First-principles data

When MgCdSn2O6 [R3] (+0.75% biaxial strain in the (11-20) plane) is calculated with GGA-PBE, the strain normal to the (11-20) plane is -0.564 %. We ran GGA-PBEsol on B2 ZrRu (remark: doubtful) and found that its mean Fermi velocity is 6.331 10⁵ m/s. We ran SevenNet-0 (machine-learned potential) on Ce2SnSiO8 [I-4m2] and found that its volume is 14 Å³/atom. We ran GGA-PBE on Mn2IrCu [Pmmm] and found that its density of states within about 0.4 eV of the Fermi level is 0.697 states/eV per atom and its largest spin moment on one atom is 2.996 μB. We ran GGA-PBEsol on GeHfO4 [F-43m] and found that its density is 3.392 g/cm³, its lattice constant a is 8.514 Å and its mean distance from the Hf site to its 4 nearest neighbours is 1.933 Å. When WMo6 [R-3] ((0001) plane strained biaxially by -1%) is calculated with GGA-PBEsol, the lattice constant a is 11.61 Å, the lattice constant c is 2.745 Å, the density is 11.80 g/cm³, the mean distance to the nearest neighbour is 2.693 Å, the shortest distance from Mo to its first shell of neighbours is 2.692 Å and the longest distance from Mo to its first shell of neighbours is 2.745 Å. When IrRh4Al5 [P4/m] is calculated with GGA-PBEsol, the density of states within about 0.2 eV of the Fermi level is 0.267 states/eV per atom. We ran GGA-PBE on YAlN2 [P3m1] and found that its formation energy is -1.2 eV/atom. We ran PBE+U on V2Ga4O9 [Pbam] and found that its formation energy is -2.1 eV/atom. When B2 ScRu [Pm-3m] is calculated with GGA-PBEsol, the density of states within about 0.2 eV of the Fermi level is 0.943 states/eV per atom and the mean Fermi velocity is 5.135 10⁵ m/s. We ran PBE+D3(BJ) on PtSTe [P2/m] (Pm order with 67% unlike pairs) and found that its volume is 21 Å³/atom. Experiment gives NiSb2 (Pnnm) a = 5.184, b = 6.318, c = 3.481 Å (diffraction, on the paper's own axes). Experiment gives unstrained NiSb2 (marcasite, Pnnm) a density of 7.984 g/cm³ (298 K). We ran r²SCAN on marcasite-type NiSb2 ((010) plane strained biaxially by -0.8%) and found that its lattice constant a is 5.169 Å, its lattice constant b is 6.335 Å, its lattice constant c is 3.826 Å, its density is 8.011 g/cm³, its mean distance to the nearest neighbour is 2.537 Å and its shortest distance from Sb to its first shell of neighbours is 2.537 Å. When Mn2SeTe [P-4m2] is calculated with r²SCAN (remark: not the ground state), the net magnetic moment is 2.5 μB/atom. We ran r²SCAN on Ga4Br7 [R-3m] and found that its volume is 32 Å³/atom. When SrMgFeF6 [P-31c] is calculated with PBE+U, the largest spin moment on one atom is 3.780 μB. We ran MACE-MPA-0 (machine-learned potential) on Ge4WSnO8 [P2/m] (remark: doubtful: it relaxed to a cell whose proportions differ from the given one's by over 8%) and found that its lowest optical phonon at the zone centre (negative if imaginary) is 64.77 cm⁻¹.